Computed values

According to SG4, Pb3Hg5S6Se2 in P3m1 (on the lattice of Cd3Hg5S6Se2) has a DOS within ~0.4 eV of E_F of 0.139 states/eV per atom.

At the SevenNet-l3i5 (machine-learned potential) level, Ta2NbIr in P4_2/mmc, no. 131 shows a bulk modulus B of 233 GPa.

At the r²SCAN level, BiFeO3 in Pm (remark: not the ground state) shows a largest local magnetic moment (spin contribution) of 3.853 μB. As measured, BiFeO3 (R3c) has an ordered moment of 3.9 μB (for Fe, give or take 0.2, including the spin that spreads onto neighbouring oxygen, at 5 K, by inelastic neutron scattering, on a single crystal).

At the r²SCAN+SOC level, MgZn2CdTe4 in Pm, no. 6 shows a ΔH_f of -0.66 eV/atom.

At the DFT-LDA level, Ga3AlP2As2 in Pmm2, no. 25 (external pressure of 1.5 GPa) shows a calculated smallest valence-to-conduction band gap at the same k-point of 1.275 eV.

According to RPA@r²SCAN, Ge3Si5 in I-42m, no. 121 has a ΔH_f of 0.01 eV/atom.

At the GGA-PBEsol level, LaMg2Zn2 in I4/mmm, no. 139 shows a ΔH_f of -0.21 eV/atom.

At the r²SCAN level, CoAuAg2 in R3m, no. 160 shows a ΔH_f of 0.19 eV/atom.

According to Vashishta (force field), SiC in P3m1, no. 156 (+1.5% [11-20] uniaxial strain) has an E_strain of 2.295 meV/atom and a σ_uniaxial (tensile > 0) of 4.760 GPa.

At the LAK level, InB3N4 in P-43m shows a calculated band-gap energy of 4.09 eV.

At the r²SCAN-L level, WRu in Cmmm, no. 65 shows a volume per atom of 15.0 Å^3/atom.

At the HISS level, Ca2Co3Au in R-3m, no. 166 (ε_biax = +1% in the (10-10) plane) shows a DOS within ~0.2 eV of E_F of 0.280 states/eV per atom, a spin polarization near E_F of 6.51 %, a largest local magnetic moment (spin contribution) of 1.935 μB, an E_strain of 1.431 meV/atom and an avg. in-plane stress (+ = tension) of 1.180 GPa.

According to r²SCAN, In2GaAlP3Sb in Cm, no. 8 (ε_biax = -1% in the (001) plane) (remark: without LO-TO splitting) has a top zone-centre optical mode of 390 1/cm.

At the GGA-PBEsol level, MnAl2Pd9 in P-3m1, no. 164 (remark: doubtful: the cell and its end members may not have kept one structure) shows a formation energy referenced to the Pm-3m phases of MnPd3 and AlPd3 of 1.207 meV/atom.

At the LDA (VWN) level, HfTe in Pnma shows a DOS within ~0.2 eV of E_F of 0.350 states/eV per atom.

At the MACE-MPA-0 (machine-learned potential) level, Ni4CuAgAl6 in C2/m, no. 12 shows a Hill-averaged shear modulus G_H of 40.24 GPa, a modulus of elasticity (Hill average) of 110.5 GPa, a Poisson's ratio (Voigt–Reuss–Hill average) of 0.373, a longitudinal acoustic velocity (polycrystalline average) of 5.700 km/s, an aggregate shear-wave velocity V_S of 2.569 km/s and a Debye temperature from elastic constants of 367.8 K.

At the r²SCAN+D3(BJ) level, BiInO2S in P4mm, no. 99 shows a volume per atom of 18.2 Å^3/atom.

According to GLLB-SC, Al2O3 in R3m, no. 160 (ε_biax = -1.5% in the (0001) plane) has a calculated smallest valence-to-conduction band gap at the same k-point of 7.745 eV. As measured, unstrained Al2O3 (α, R-3c) has a band gap of 8.8 eV (direct).

According to GGA-PBEsol, WGeSi in F222, no. 22 has a volume per atom of 14.1 Å^3/atom.

According to optB88-vdW, LaAuZn2Ge in Imm2, no. 44 (remark: doubtful: it includes the strain energy of another functional's geometry) has a ΔH_f of -0.55 eV/atom.

At the M06-SX level, LaYV2O8 in I-4m2 (at 12 GPa) shows a calculated band-gap energy of 5.24 eV.

According to GGA-PBEsol, Cs2PbCl5Br in I4mm, no. 107 has a conduction-band effective mass of 0.40 m₀.

According to GGA-PBEsol, Sn2Si3C4Ge in R3m, no. 160 (external pressure of 6 GPa) has a calculated band-gap energy of 0.00 eV.

At the r²SCAN level, Mg2CdTeSe2 in P21 shows a harmonic average of the effective mass of holes over crystal directions of 0.497 m₀, a max. Γ phonon freq. (computed cell) of 285.2 1/cm and a formation energy referenced to the Cmc21 phases of Mg2CdTe3 and Mg2CdSe3 of 12.79 meV/atom.